Computed values

We ran HSEsol on Sb1 Sr2 (I4/mmm, #139) and found that its mean atomic volume is 36.5 Å^3/atom. In experiments on it, the volume is 36.29 Å³/atom (diffraction). We ran SevenNet-l3i5+D3(BJ) (machine-learned potential) on Hg1 Mg3 Te4 (Amm2, #38) (+2% uniaxial strain along [001]) and found that its mean atomic volume is 33.7 Å^3/atom. When Cu2 Ge1 Te4 Zn1 (I-4, #82) is calculated with HSE06, the mean atomic volume is 27.5 Å^3/atom. When Y2InS (R-3m) is calculated with SOGGA, the mean atomic volume is 23.9 Å^3/atom. We ran r2SCAN+D3(BJ) on Mg1 Pt3 Ti2 (P4/mmm, #123) and found that its mean atomic volume is 15.1 Å^3/atom. We ran r²SCAN on Bi1 Br1 I5 In1 K2 (P1, #1) and found that its mean atomic volume is 45.9 Å^3/atom. When ScAsO3 (R3m) is calculated with PET-MAD-S 1.6 (machine-learned potential), the mean atomic volume is 14.5 Å^3/atom. We ran LDA on BaInGeH (P3m1) and found that its mean atomic volume is 22.1 Å^3/atom. When Hf1 Mg1 Pt2 Sr1 (F222, #22) is calculated with r²SCAN, the mean atomic volume is 22.5 Å^3/atom. When Ba1 Ca2 S1 Se2 (Imm2, #44) is calculated with r²SCAN, the mean atomic volume is 28.8 Å^3/atom. When wolframite-type magnesium molybdate (at 4 GPa) is calculated with HSE06, the mean atomic volume is 10.6 Å^3/atom. When MgMoO4 (C2/m) at ambient pressure is measured, the volume is 13.23 Å³/atom (293 K, diffraction). We ran HSE06 on B4 Co4 Fe2 Ni1 Pt1 (Amm2, #38) and found that its mean atomic volume is 9.6 Å^3/atom. We ran r²SCAN on Ge1 Si3 Ta1 W1 (P4mm, #99) and found that its mean atomic volume is 14.3 Å^3/atom. We ran HSE06 on Ca1 Ge1 O8 P2 (C2/m, #12) and found that its mean atomic volume is 11.7 Å^3/atom. When Ca1 Ge1 O8 P2 (C2/c) is measured, the volume is 11.48 Å³/atom (293 K, diffraction). We ran SevenNet-0 (machine-learned potential) on Mo1 N1 Sc1 Sn1 (P-6m2, #187) and found that its mean atomic volume is 15.4 Å^3/atom. We ran PBEsol on A15 trimolybdenum silicide (Pm-3n, #223) and found that its mean atomic volume is 14.4 Å^3/atom. Measurements on it find a volume of 14.61 Å³/atom (diffraction). When Cu2 La1 Ni3 (P6/mmm, #191) (-1.2% biaxial strain in the (0001) plane) is calculated with optB88-vdW, the mean atomic volume is 14.8 Å^3/atom. We ran HISS on Br6 Cs1 Mg1 Sb1 (P312, #149) (at 6 GPa) and found that its mean atomic volume is 30.4 Å^3/atom. We ran r²SCAN on Pb5 Sn1 Te6 (C2/m, #12) and found that its mean atomic volume is 34.5 Å^3/atom. We ran PBEsol on As1 Hg1 K1 Sr1 (F-43m, #216) and found that its mean atomic volume is 28.6 Å^3/atom. When Cl6 Cs2 Ir1 Na1 (Fm-3m, #225) (+1.6% uniaxial strain along [110]) is calculated with r²SCAN, the mean atomic volume is 27.6 Å^3/atom. We ran MS0 on Ni1 Si4 Ti1 (R-3m, #166) and found that its mean atomic volume is 14.6 Å^3/atom. We ran PBEsol on LiAg3O2 (Pn-3m) and found that its mean atomic volume is 14.1 Å^3/atom. Measurements on LiAg3O2 (Ibam) find a volume of 14.10 Å³/atom (diffraction). When monoclinic hafnium(IV) oxide (P21/c, #14) (+2% biaxial strain in the (010) plane) is calculated with PET-OMat-S (machine-learned potential), the mean atomic volume is 11.9 Å^3/atom. As measured, unstrained HfO2 (P21/c) has a volume of 11.53 Å³/atom (diffraction). We ran r²SCAN on Cu1 Ir1 Rh1 W1 (I-4m2, #119) and found that its mean atomic volume is 13.8 Å^3/atom. When Br4 Co1 Li1 (I-4, #82) is calculated with HSE06, the mean atomic volume is 34.3 Å^3/atom. When La1 Mg2 Pd2 (Fmmm, #69) is calculated with SOGGA, the mean atomic volume is 20.8 Å^3/atom. When S3 Sc2 Se1 Sn1 (Cm, #8) is calculated with r²SCAN, the mean atomic volume is 24.6 Å^3/atom. When As1 B1 Si2 (I-42d, #122) (at 4.5 GPa) is calculated with r²SCAN, the mean atomic volume is 15.6 Å^3/atom. We ran PBEsol on C3 Mo1 Si2 (I-4m2, #119) and found that its mean atomic volume is 11.2 Å^3/atom. When Ag1 Co2 Zr2 (Immm, #71) (-0.75% biaxial strain in the (001) plane) is calculated with PET-OMat-S (machine-learned potential), the mean atomic volume is 16.5 Å^3/atom. We ran HSE06 on In4 N3 P1 (Cm, #8) and found that its mean atomic volume is 17.7 Å^3/atom.